Simulation summary

| Crystal | Space group | Case | Method | Remark | Result | measured |
|---|---|---|---|---|---|---|
| Ti4PtLi | P4/mmm | - | PET-OMat-S (machine-learned potential) | - | lowest optical phonon at the zone centre (negative if imaginary) 104.6 cm⁻¹ | - |
| MgSe | P42/mnm | - | DFT-LDA | without LO-TO splitting | top optical phonon 317 cm-1 | - |
| SrTaN2 | R-3m | - | hybrid DFT (HSE06) | - | density of states within about 0.2 eV of the Fermi level 0.275 states/eV per atom; mean Fermi velocity 6.816 10⁵ m/s | - |
| β-WO3 | Pbcn | uniaxially strained by +0.5% along [100] | DFT (PBEsol) | - | lowest optical phonon at the zone centre (negative if imaginary) 24.07 cm⁻¹ | - |
| MoCoRh5Al | Pmmm | - | DFT (PBEsol) | - | volume 13.2 Å³/atom | - |
| PdPtH6 | R-3 | +1.6% (10-10) biaxial strain | SevenNet-l3i5 (machine-learned potential) | - | volume 8.6 Å³/atom | - |
| NbTiMo2 | F-43m | fixed NbWMo2 cell | LDA (VWN) | - | density of states within about 0.2 eV of the Fermi level 1.086 states/eV per atom; mean Fermi velocity 5.178 10⁵ m/s | - |
| InAl2N3 | P-3m1 | P = 1.5 GPa | DFT (r2SCAN) | - | change in volume -0.616 % | - |
| K3TaSeTe3 | R3m | - | hybrid DFT (HSE06) | - | calculated smallest direct gap 2.053 eV; hole mass (harmonic mean over directions) 0.706 m_e | - |
| MgInBr2Cl | P4/mmm | uniaxially strained by +1% along [110] | DFT (PBEsol) | - | energy relative to the unstrained cell 0.292 meV/atom; uniaxial stress, positive in tension 0.375 GPa | - |
| Y2AuZn | P4/mmm | - | optB86b-vdW | - | density of states within about 0.2 eV of the Fermi level 0.719 states/eV per atom; mean Fermi velocity 3.490 10⁵ m/s | - |
| ordered Cd0.75Hg0.25S0.25Te0.75 | P3m1 | [11-20] axis strained by -1.5%, remaining dimensions unchanged | SOGGA11-X | - | calculated smallest direct gap 2.095 eV; energy relative to the unstrained cell 1.966 meV/atom; uniaxial stress, positive in tension -1.059 GPa | - |
| Cu2GaBS4 | I-4 | uniaxially strained by +4.5% along [100] | LC-ωPBE | - | calculated band gap 7.68 eV | - |
| Sr3GeO5 | P-43m | - | TM | - | calculated band gap 2.22 eV | - |
| Nb2CuSi2 | Immm | - | DFT (r2SCAN) | - | volume 14.5 Å³/atom | - |
| BaSe3 | P-421m | +1.2% uniaxial strain along [100] | DFT (PBEsol) | - | lowest optical phonon at the zone centre (negative if imaginary) 58.00 cm⁻¹; mean lattice thermal conductivity at 300 K 1.085 W/(m K); lattice thermal conductivity across the c axis at 300 K 1.081 W/(m K); lattice thermal conductivity along the c axis at 300 K 1.093 W/(m K); mean lattice thermal conductivity at 300 K with a single isotope of each element 1.092 W/(m K) | unstrained BaSe3 (P-421m): thermal conductivity 1.07 W/(m K) (polycrystal, 295 K, total thermal conductivity of a semiconductor) |